First-principles data

| Formula | Space group | Case | Method | Remark | Result | observed |
|---|---|---|---|---|---|---|
| GdGe2NiSn4 | R-3m | - | DFT (r2SCAN) | - | density of electronic states g(E) within roughly 0.2 eV on either side of the Fermi level 0.310 states/eV per atom; spin polarization near the Fermi level 1.44 %; maximum site-projected spin moment 6.827 μB | - |
| Al2CuNi | P4/mmm | -1% biaxial strain in the (001) plane | DFT-PBEsol | - | density of electronic states g(E) within roughly 0.2 eV on either side of the Fermi level 0.227 states/eV per atom; average vF 8.959 10⁵ m/s; E_strain 1.403 meV atom⁻¹ | - |
| Al2Cu2Hf2IrPt | P-4m2 | - | M06-SX | - | density of electronic states g(E) within roughly 0.2 eV on either side of the Fermi level 0.338 states/eV per atom | - |
| CoMoNbRu | F-43m | -1.2% uniaxial strain along [111] | AM05 | - | density of electronic states g(E) within roughly 0.2 eV on either side of the Fermi level 1.547 states/eV per atom; average vF 1.894 10⁵ m/s; spin polarization near the Fermi level -29.20 %; maximum site-projected spin moment 0.491 μB | - |
| NiCu6Zn | P4/mmm | -0.75% biaxial strain in the (001) plane | BLYP | - | density of electronic states g(E) within roughly 0.2 eV on either side of the Fermi level 0.350 states/eV per atom | - |
| W2Co3Al | P4/mmm | - | DFT (LDA) | - | density of electronic states g(E) within roughly 0.2 eV on either side of the Fermi level 0.503 states/eV per atom | - |
| hexagonal niobium diboride | - | +2.25% shear strain between [1-100] and [11-20] | DFT (r2SCAN) | - | density of electronic states g(E) within roughly 0.2 eV on either side of the Fermi level 0.336 states/eV per atom; average vF 8.380 10⁵ m/s; E_strain 3.622 meV atom⁻¹; τ_shear 5.611 GPa | - |
| infinite-layer LaNiO2 | - | - | DFT (LDA) | - | density of electronic states g(E) within roughly 0.2 eV on either side of the Fermi level 0.328 states/eV per atom; average vF 4.661 10⁵ m/s; spin polarization near the Fermi level -7.79 %; maximum site-projected spin moment 0.099 μB | - |
| tantalum diselenide | Fmm2 | +2% biaxial strain in the (010) plane | r²SCAN-L | - | density of electronic states g(E) within roughly 0.2 eV on either side of the Fermi level 0.859 states/eV per atom; average vF 2.419 10⁵ m/s | - |
| C2MoTi2 | P-6m2 | - | rSCAN | - | density of electronic states g(E) within roughly 0.2 eV on either side of the Fermi level 0.419 states/eV per atom | - |
| Sc2W | I4/mmm | - | rMS-RPBEl | - | density of electronic states g(E) within roughly 0.2 eV on either side of the Fermi level 1.498 states/eV per atom; average vF 3.130 10⁵ m/s | - |
| Ga3GeNi4 | R3 | - | hybrid DFT (HSE06) | - | density of electronic states g(E) within roughly 0.2 eV on either side of the Fermi level 0.179 states/eV per atom | - |
| NiCu | P3m1 | at 8 GPa | DFT (LDA) | - | density of electronic states g(E) within roughly 0.2 eV on either side of the Fermi level 1.111 states/eV per atom; average vF 2.515 10⁵ m/s; spin polarization near the Fermi level -52.75 %; maximum site-projected spin moment 0.365 μB | - |
| FeGe2 | I4/mcm | +3% shear strain between [110] and [001] | DFT (r2SCAN) | - | density of electronic states g(E) within roughly 0.2 eV on either side of the Fermi level 0.403 states/eV per atom; spin polarization near the Fermi level -8.56 %; maximum site-projected spin moment 1.957 μB | unstrained FeGe2 (tetragonal Al2Cu type, I4/mcm): ordered moment 1.2 μB (for Fe) |
| Al4CuNi2 | R-3m | - | r²SCAN+rVV10 | - | density of electronic states g(E) within roughly 0.2 eV on either side of the Fermi level 0.452 states/eV per atom | - |
| Ge2In4La2Rh | I4/mmm | on the lattice of La2RhAl4Ge2 | DFT (r2SCAN) | - | density of electronic states g(E) within roughly 0.2 eV on either side of the Fermi level 0.366 states/eV per atom | - |
| RhZr8 | I4/mmm | - | rVV10 | doubtful | density of electronic states g(E) within roughly 0.2 eV on either side of the Fermi level 1.482 states/eV per atom | - |
| HfTiZr4Ga4 | P4/m | - | r²SCAN+SOC | - | density of electronic states g(E) within roughly 0.2 eV on either side of the Fermi level 0.626 states/eV per atom; maximum site-projected spin moment 1.168 μB; max. abs. orbital moment on a single atom 0.031 μB | - |
| Cd2HgS2Se | I4mm | - | vdW-DF3-opt2 | - | density of electronic states g(E) within roughly 0.2 eV on either side of the Fermi level 0.345 states/eV per atom | - |
| GePt3 | I4/mcm | at 6 GPa | DFT (LDA) | doubtful: the average over energy may be far from the value at the Fermi level itself, and can even change the other way | density of electronic states g(E) within roughly 0.2 eV on either side of the Fermi level 0.253 states/eV per atom | - |
| D0a NbPt3 | - | - | HSEsol | - | density of electronic states g(E) within roughly 0.2 eV on either side of the Fermi level 0.395 states/eV per atom | - |
| GdMnSi | P4/nmm | +1% biaxial strain in the (100) plane, other dimensions held | DFT-PBEsol | - | density of electronic states g(E) within roughly 0.2 eV on either side of the Fermi level 0.652 states/eV per atom; spin polarization near the Fermi level -4.10 %; maximum site-projected spin moment 6.904 μB; E_strain 1.867 meV atom⁻¹; avg. in-plane stress (+ = tension) 1.845 GPa | - |
| Cu2InSn4 | R-3m | - | BEEF-vdW | - | density of electronic states g(E) within roughly 0.2 eV on either side of the Fermi level 0.394 states/eV per atom | - |
| RhCo3Al4 | P4/mmm | +2.25% uniaxial strain along [001], other dimensions held | SOGGA | - | density of electronic states g(E) within roughly 0.2 eV on either side of the Fermi level 0.533 states/eV per atom; E_strain 5.628 meV atom⁻¹; σ (uniaxial, tension positive) 6.673 GPa | - |
| Ag7Ir | Fm-3m | on the lattice of IrPd7 | LDA (VWN) | - | density of electronic states g(E) within roughly 0.2 eV on either side of the Fermi level 0.401 states/eV per atom | - |
| AgCu4Pt2 | R3m | - | DFT (r2SCAN) | - | density of electronic states g(E) within roughly 0.2 eV on either side of the Fermi level 0.326 states/eV per atom | - |
| MgTaCu4 | F-43m | - | rSCAN | - | density of electronic states g(E) within roughly 0.2 eV on either side of the Fermi level 0.633 states/eV per atom | - |
| InNi3 | P6_3/mmc | +4.5% biaxial strain in the (0001) plane | DFT-PBEsol | - | density of electronic states g(E) within roughly 0.2 eV on either side of the Fermi level 1.103 states/eV per atom; spin polarization near the Fermi level -23.95 %; maximum site-projected spin moment 0.134 μB; E_strain 38.45 meV atom⁻¹; avg. in-plane stress (+ = tension) 9.865 GPa | - |
| hexagonal InNi2 | P6_3/mmc | - | DFT (r2SCAN) | - | density of electronic states g(E) within roughly 0.2 eV on either side of the Fermi level 0.652 states/eV per atom | - |
| Al3CuIrPt | Pmm2 | - | hybrid DFT (HSE06) | - | density of electronic states g(E) within roughly 0.2 eV on either side of the Fermi level 0.365 states/eV per atom | - |
| Ca2N5Zr2 | P4/mmm | - | LDA (VWN) | - | density of electronic states g(E) within roughly 0.2 eV on either side of the Fermi level 0.523 states/eV per atom | - |
| Ir2U | Fd-3m | - | DFT (LDA) | - | density of electronic states g(E) within roughly 0.2 eV on either side of the Fermi level 1.691 states/eV per atom; spin polarization near the Fermi level 29.04 %; maximum site-projected spin moment 0.790 μB | - |